Formula  Symmetry  Case  measured  Theory  Cell volume per atom [A^3/atom]
zinc-blende MgSe  -  -  -  HSE06  26.3
scheelite-type WBaO4  I4_1/a  at 6 GPa  -  optPBE-vdW  15.9
orthorhombic W3Nb  Immm  at 8 GPa  -  PBEsol  15.6
η-Ti3N2  -  at 20 GPa  -  GFN1-xTB (tight binding)  10.0
tetragonal NiPd2Sc3  P4/mmm  -  -  HSE06  17.3
monoclinic ordered AlSi0.25Ge0.75P  Cm  -  -  r2SCAN  21.2
Pd8Zn  I4/mmm  -  -  HSE06  14.8
CuPt-ordered InAs0.5Sb0.5  R3m  -  -  LDA  30.4
Ba2P  Fm-3m  -  -  LDA  35.0
orthorhombic SO2  Aea2  at 1 GPa  SO2 (Aea2) at ambient pressure: volume = 18.45 Å³/atom (143 K, diffraction)  rev-vdW-DF2  16.6
MgCd2HgTe4  P-42m  -  -  HISS  34.4
orthorhombic Pt3Na2Te4  Fmmm  -  -  PBEsol  25.7
ilmenite-type NbLiO3  R-3  -  volume = 11.26 Å³/atom (diffraction)  r2SCAN+D3(BJ)-ATM  11.0
cubic CuNiTe  F-43m  -2% biaxial strain in the (001) plane  -  r2SCAN+SOC  16.4
monoclinic InAsS  P2_1/m  +1.6% uniaxial strain along [100]  -  r2SCAN+SOC  22.4
triclinic VTaO5  P-1  -  VTaO5 (Pnma): volume = 16.19 Å³/atom (diffraction)  PET-OMat-S+D3(BJ) (machine-learned potential)  11.2
tetragonal CaCs2H2F2  I4/mmm  at 4 GPa  -  r2SCAN  20.0
orthorhombic YBa3  Cmmm  -  -  LDA  44.4
orthorhombic AlIrRhTa  Pmmm  -  -  vdW-DF-cx  14.9
PbSn3Te2Se2  Cmmm  -  -  PBEsol  29.4
tetragonal In2ScLa5N2  I4/mmm  -  -  HSE06  25.4
In3GaAl2As6  Pmm2  -  -  PBEsol  25.4
cubic Ga4Mn  Im-3m  +2% biaxial strain in the (001) plane  -  r2SCAN  17.8
tetragonal Ni6SiSb  P4/mmm  -  -  HISS  11.2
CdTlSbTe  R3m  -  -  LDA  34.8
orthorhombic ordered SrRu2SiAs0.5P0.5  Amm2  -  -  AM05  17.7
CuCd2InSe4  Cm  +1% biaxial strain in the (010) plane  -  PBEsol  26.3
TiNiGe  P-6m2  -  -  PBEsol  13.5
tetragonal GaCuSiSe4  I-4  -  -  r2SCAN  23.3
27R-SiC  -  -  volume = 10.34 Å³/atom (27-layer polytype, diffraction)  MACE-MPA-0 (machine-learned potential)  10.6
Ti2GeN  P63/mmc  -  -  PET-OMat-S (machine-learned potential)  12.9
monoclinic ordered Mg1.5Zn0.5SiO4  Cm  +3% uniaxial strain along [001]  -  rigid-ion Morse (force field)  9.2